formula & symmetry & functional & E$_f$ [eV/atom] & experimental value \\
\hline
Mg$_2$Sn$_2$Sb$_3$P & C2 & r²SCAN+rVV10 & -0.23 & - \\
SrCo7B16O32 & C2 & r²SCAN+U & -2.33 & - \\
Mg$_2$SnGeN$_4$ & Pc & r²SCAN+rVV10 & -0.67 & - \\
ScTi$_2$VC$_3$N & Amm2 & r2SCAN & -1.05 & - \\
Pd15OsSe32 & P-1 & r2SCAN & -0.28 & - \\
Nb-Rh compound NbRh & P2/m & r2SCAN & -0.43 & - \\
C$_3$H$_3$O$_3$N$_7$ & P-1 & r²SCAN+rVV10 & 0.03 & - \\
YCuTe$_2$ (yttrium copper telluride) & P2/m & r²SCAN+rVV10 & -1.05 & - \\
Ni-Ti-In compound Ni$_2$TiIn & Fm-3m & PBEsol & -0.38 & formation enthalpy -114 kJ/mol, or -0.2954 eV/atom (298 K, direct reaction calorimetry) \\
Ba$_7$SrSn$_8$O$_{16}$ (barium strontium tin oxide) & P1 & r²SCANh & -2.18 & - \\
Cs$_4$CaF$_6$ (cesium calcium fluoride) & R-3c & r²SCAN+rVV10 & -3.30 & - \\
Cd$_8$Zn$_{23}$FeTe$_{32}$ (cadmium zinc iron telluride) & P-42m & r²SCAN+rVV10 & -0.50 & - \\
Hf$_2$Zr$_6$N (hafnium zirconium nitride) & P-3m1 & r2SCAN & -0.45 & - \\
Bi$_3$SbTe$_2$ & P3m1 & r²SCAN+rVV10 & -0.15 & - \\
Ba3CoNb2O9 & P-3m1 & r2SCAN & -2.96 & - \\
Ag2CdGeTe3Se & Cm & HSE06+D3 & -0.20 & - \\